Calculated properties

MACE-MPA-0 (machine-learned potential) run on orthorhombic Zn7S6Se (Imm2, orthorhombic), biaxial ε∥ = -1.5%, (001) plane finished: volume = 20.4 Å³ per atom
PET-OMat-S (machine-learned potential) run on orthorhombic ordered Ga0.75Al0.25P (Pmm2, orthorhombic), under uniaxial strain of -3% in the [001] direction finished: volume = 20.6 Å³ per atom
PET-OMat-S (machine-learned potential) run on MoNiGeSi (P21/m) finished: volume = 14.5 Å³ per atom
PBE run on rhombohedral ordered Ga1.5Al0.5O3 (R3, rhombohedral), biaxial ε∥ = +4.5%, (0001) plane finished: volume = 10.4 Å³ per atom
rigid-ion Morse (force field) run on orthorhombic TiGeSi2O8 (Immm, orthorhombic), biaxial ε∥ = +1%, (100) plane finished: volume = 9.2 Å³ per atom
LDA run on orthorhombic PbHg4S5 (Imm2, orthorhombic), biaxial ε∥ = +2%, (100) plane finished: volume = 26.1 Å³ per atom
rVV10 run on trigonal Ge2Sc2Te5 (P-3m1, trigonal), under uniaxial strain of +2% in the [1-100] direction finished: volume = 30.1 Å³ per atom
PBE run on tetragonal ordered CoGe0.4Si0.6 (P4/mmm, tetragonal), biaxial ε∥ = -0.5%, (001) plane finished: volume = 11.5 Å³ per atom
MACE-MPA-0 (machine-learned potential) run on orthorhombic ordered Ta0.25Nb0.75N (Imm2, orthorhombic) finished: volume = 10.9 Å³ per atom
LDA run on trigonal Pb3S2Se (P-3m1, trigonal) finished: volume = 25.9 Å³ per atom
AM05 run on cubic cobalt metal (Fm-3m, cubic) finished: volume = 10.3 Å³ per atom; vs lab value: volume 11.17 Å³/atom (diffraction)
PET-OMAD-S (machine-learned potential) run on cubic Au3Si (Fm-3m, cubic) finished: volume = 16.6 Å³ per atom
MACE-MPA-0 (machine-learned potential) run on tetragonal ordered Hf0.25Zr0.75O2 (P-4m2, tetragonal), under uniaxial strain of -0.8% in the [001] direction finished: volume = 11.6 Å³ per atom
PBE run on tetragonal ScBiO2S (I4mm, tetragonal) finished: volume = 16.2 Å³ per atom
r2SCAN run on cubic Hf4C3N (Pm-3m, cubic) finished: volume = 12.3 Å³ per atom
RPBE run on cubic Co2VSi (Fm-3m, cubic) finished: volume = 11.7 Å³ per atom